Simulation summary

Compound  Space group  System  Theory  Remark  Result  experimental value
C$_2$NTi$_3$  Immm, #71  -  OFR2  -  density of states within about 0.2 eV of the Fermi level 0.260 states/eV per atom  -
NiCu3Al  I4mm  at 2.5 GPa  r²SCAN  -  change in volume -1.480 %  -
GeNi$_6$Ru$_2$Si$_3$  Pm, #6  biaxially strained by +1% in the (100) plane  r²SCAN  -  lattice constant a 5.505 Å; lattice constant b 3.649 Å; lattice constant c 7.025 Å; density 8.370 g/cm³; mean distance to the nearest neighbour 2.307 Å; shortest distance from Si to its first shell of neighbours 2.246 Å  -
Bi$_3$Co$_2$MnS$_6$  C2/m, #12  -  HSE  doubtful  volume 21 Å³ per atom  -
O$_2$Si  Pnma, #62  -  HSE  -  calculated smallest direct gap 7.537 eV  O2Si (P42/mnm): optical gap = 8.75 eV (single crystal, 290 K, optical absorption threshold)
Cs2KAsF6  Fm-3m  -  vdW-DF3-opt1  -  volume 19 Å³ per atom  -
Ti5Al11  P4mm  -  BEEF-vdW  -  volume 16 Å³ per atom  -
Mn$_4$ScTa  P4/mmm, #123  -  GGA-PBEsol  -  volume 13 Å³ per atom  -
MoTe$_6$V$_2$  C2/m, #12  -0.75% uniaxial deformation along [100]  LDA  -  calculated band gap 0.0 eV  -
monoclinic Au1 Cu1 Mg3 Y2  C2, #5  ordered, space group C2  SevenNet-l3i5 (machine-learned potential)  -  volume 24 Å³ per atom  -
VW3Se8  Imm2  -  r²SCAN+rVV10  -  calculated band gap 0.0 eV  -
AlInLuZr  P4mm, #99  same cell size and shape as HfZrInAl  MVS  -  density of states within about 0.2 eV of the Fermi level 0.800 states/eV per atom; mean Fermi velocity 3.265 10⁵ m/s  -
RbKPb2P2  P3m1  on the lattice of RbKPb2As2  HSE  -  calculated band gap 0.8 eV  -
Cd$_3$PbS$_4$  Pm, #6  biaxially strained by +0.75% in the (001) plane  GGA-PBEsol  -  volume 27 Å³ per atom  -
MgHg3S4  R3m  +2.4% biaxial strain in the (0001) plane, other dimensions held  GGA-PBEsol  -  energy relative to the unstrained cell 11.59 meV/atom; mean in-plane stress, positive in tension 2.994 GPa  -
GeInP  P3m1, #156  -  PET-OMat-S (machine-learned potential)  -  bulk modulus 56 GPa  -
H$_2$La$_2$STe  P$\bar{3}$m1, #164  -  GW (G₀W₀@r²SCAN)  -  calculated smallest direct gap 3.092 eV  -
L21 AlCo$_2$Fe  -  +2.4% biaxial (110) strain at constant perpendicular cell length  GGA-PBEsol  -  calculated band gap 0.0 eV  -
Kr  Im$\bar{3}$m, #229  -  RS-DDH+SOC  -  calculated band gap 11.6 eV  Kr (solid, Fm-3m): band gap = 11.7 eV (from Wannier series limit, n=2 and 3 lines, optical exciton series)
Ag$_2$CuSn$_2$  I4mm, #107  -  r²SCAN  -  density of states within about 0.2 eV of the Fermi level 0.324 states/eV per atom  -
NbO$_{12}$Rb$_4$Ta$_3$  Im$\bar{3}$m, #229  -  HSE  -  volume 13 Å³ per atom  -
Al$_2$Cu$_3$Nb  P6$_3$/mmc, #194  -  SevenNet-0 (machine-learned potential)  -  formation energy -0.2 eV per atom  -
BaO$_6$Rh$_2$Sr  P3m1, #156  -  LDA  -  density of states within about 0.2 eV of the Fermi level 0.561 states/eV per atom  -
Ti2VMo2  R-3m  -  r²SCAN  -  density of states within about 0.2 eV of the Fermi level 1.234 states/eV per atom  -